{"formula": "Fe3Co2Mn", "sg": "P-3m1", "xc": "PBEsol", "volume per atom [Å3/atom]": 11}
{"formula": "In2GaAlSb4", "sg": "P3m1", "case": "+1.2% biaxial strain in the (0001) plane", "xc": "PET-MAD-S 1.6 (machine-learned potential)", "volume per atom [Å3/atom]": 33}
{"formula": "TiO2", "sg": "Fd-3m", "xc": "LAK", "volume per atom [Å3/atom]": 25, "expt.": "TiO2 (P42/mnm): volume = 10.41 Å³/atom (diffraction)"}
{"formula": "HgZnTe2", "sg": "P-4m2", "xc": "PBEsol", "volume per atom [Å3/atom]": 31}
{"formula": "AlB5N6", "sg": "P3m1", "xc": "GFN1-xTB (tight binding)", "volume per atom [Å3/atom]": 7}
{"formula": "isoferroplatinum (FePt3)", "xc": "AM05", "remark": "not the ground state", "volume per atom [Å3/atom]": 14, "expt.": "volume = 14.42 Å³/atom (diffraction)"}
{"formula": "K4SbNbO6", "sg": "P3", "xc": "MACE-MPA-0 (machine-learned potential)", "volume per atom [Å3/atom]": 18}
{"formula": "Y2CuMn3Ge4", "sg": "Pmm2", "xc": "PBE", "volume per atom [Å3/atom]": 17}
{"formula": "InGa2AlO6", "sg": "R3", "xc": "revPBE", "volume per atom [Å3/atom]": 11}
{"formula": "β-pyrochlore CsOs2O6", "xc": "PET-OMAD-S (machine-learned potential)", "volume per atom [Å3/atom]": 14}
{"formula": "niccolite (NiAs)", "xc": "MACE-MPA-0 (machine-learned potential)", "volume per atom [Å3/atom]": 15, "expt.": "volume = 14.07 Å³/atom (diffraction)"}
{"formula": "Sn4O5", "sg": "I4/m", "xc": "PET-OMAD-S (machine-learned potential)", "volume per atom [Å3/atom]": 16}
{"formula": "AuScF4", "sg": "Cmmm", "xc": "r²SCAN+D3(BJ)", "volume per atom [Å3/atom]": 16}
{"formula": "LiBiSbCl", "sg": "R3m", "case": "at 1 GPa", "xc": "PET-OMat-S (machine-learned potential)", "volume per atom [Å3/atom]": 32}
{"formula": "Li8S3O", "sg": "Pm-3m", "xc": "PBE", "volume per atom [Å3/atom]": 14}
{"formula": "Nb2O5", "sg": "C2/m", "xc": "SevenNet-l3i5 (machine-learned potential)", "volume per atom [Å3/atom]": 19, "expt.": "Nb2O5 (C2/c): volume = 11.91 Å³/atom (diffraction)"}